DFT results

* rhombohedral NbNaO3 (R3m, no. 160): GGA-PBEsol calculated E_g^dir 3.438 eV [experimental value: NbNaO3 (Pbcm): smallest direct gap 4.45 eV (295 K, spectroscopic ellipsometry)]